r2SCAN+rVV10 predicts that MgZnS<sub>2</sub> (P3m1) (3/3 SL) has an electron effective mass of 0.24 m₀.
DFT (PBEsol) gives CsAuSe<sub>2</sub> (P4/mbm) a ΔE<sub>f</sub> of -0.60 eV/atom.
r2SCAN meta-GGA predicts that KNaIn<sub>2</sub>As<sub>2</sub> (P2<sub>1</sub>/m) (2/2 SL) has an electron effective mass of 0.15 m₀.
r2SCAN meta-GGA predicts that Ni<sub>2</sub>TeS<sub>6</sub> (P-31m) has a density of states N(E) averaged over approximately E<sub>F</sub> ± 0.4 eV of 0.524 states/eV per atom.
WC gives PtAuAg<sub>2</sub> (R-3m) (1/1 SL) a density of states N(E) averaged over approximately E<sub>F</sub> ± 0.4 eV of 0.344 states/eV per atom.
PET-OMat-S (machine-learned potential) gives CaLaCu<sub>2</sub>Si<sub>2</sub>Ge<sub>2</sub> (Amm2) (1/1 SL) a ΔE<sub>f</sub> of -0.50 eV/atom.
HSE06 hybrid DFT predicts that Ta<sub>2</sub>W (P4/mmm) has a ΔE<sub>f</sub> of -0.07 eV/atom.
r2SCAN meta-GGA predicts that La2Y2PTeSe2 (P2/m) (2 + 2 superlattice) has an atomic volume of 27.3 Å3/atom.
SevenNet-0 (machine-learned potential) predicts that SrZrAs<sub>2</sub> (P6<sub>3</sub>/mmc) has a bulk modulus K of 59 GPa.
DFT (PBEsol) gives CeCuOS (P4/nmm) a net spin moment of 0.24 μ_B/atom.
LAK predicts that Cr<sub>2</sub>Co<sub>2</sub>SiGe (P-6m2) (1/1 SL) has a net spin moment of 1.08 μ_B/atom.
DFT-LDA predicts that an ultrathin sheet of CrSCl (180°-twisted bilayer, Cl-on-Cr stacking) has a net spin moment of 1.00 μ_B/atom.
DFT (PBEsol) predicts that MnCo<sub>2</sub>Ga<sub>4</sub> (P4/mmm) has a ΔE<sub>f</sub> of -0.27 eV/atom.
r2SCAN+D3(BJ) predicts that TaNbS<sub>4</sub> (P-3m1) (1/1 SL) has a ΔE<sub>f</sub> of -1.26 eV/atom.
PBEsol+DMFT gives an ultrathin sheet of VSe<sub>2</sub>H (180°-twisted bilayer, Se-on-Se stacking) a highest long-lived on-site d-electron moment in the paramagnetic (PM) phase of 0.000 μ_B and an instantaneous d-shell moment (maximum over sites) of 1.754 μ_B.
DFT (PBEsol) gives LaWN<sub>2</sub> (P4/mmm) a ΔE<sub>f</sub> of -1.16 eV/atom.
DFT (PBEsol) predicts that RuWCo<sub>2</sub> (Pmm2) (1/1 SL) has a density ρ of 13.72 g/cm^3, an average nearest-neighbor distance ⟨d<sub>NN</sub>⟩ of 2.519 Å, a cell parameter a of 2.628 Å, a b lattice parameter of 4.139 Å, a c of 4.482 Å and a mean nearest-neighbour (NN) distance of ruthenium for a coordination number of 12 of 2.586 Å.
WC gives Mg<sub>2</sub>SiAl<sub>2</sub> (P2/m) a density of states N(E) averaged over approximately E<sub>F</sub> ± 0.4 eV of 0.391 states/eV per atom.
SevenNet-0 (machine-learned potential) predicts that MgZnSn<sub>2</sub>Sb<sub>4</sub> (P222<sub>1</sub>) (2/2 SL) has a ΔE<sub>f</sub> of -0.10 eV/atom.
r2SCAN meta-GGA predicts that CoNiSi (Pnma) (remark: doubtful: it includes the strain energy of another functional's geometry) has a ΔE<sub>f</sub> of -0.40 eV/atom.
PET-MAD-S 1.6 (machine-learned potential) predicts that HfTiV<sub>6</sub> (P4mm) (1/1 SL) has a bulk modulus K of 115 GPa.
PBEsol+DMFT predicts that MnMoCo<sub>2</sub>Ni<sub>4</sub> (P4/mmm) (2/2 SL) has a highest long-lived on-site d-electron moment in the paramagnetic (PM) phase of 3.263 μ_B and an instantaneous d-shell moment (maximum over sites) of 3.482 μ_B.
DFT (PBEsol) predicts that VZnCd<sub>2</sub> (P4/mmm) has a cell parameter a of 4.026 Å, a c of 4.070 Å, a density ρ of 8.587 g/cm^3, an average nearest-neighbor distance ⟨d<sub>NN</sub>⟩ of 2.847 Å and a mean nearest-neighbour (NN) distance of vanadium for a coordination number of 12 of 2.857 Å.
As measured, WSe2 (2H, P63/mmc) has a band gap of 1.2 eV. SCAN gives WSe<sub>2</sub> (R-3m) a calculated bandgap of 0.00 eV.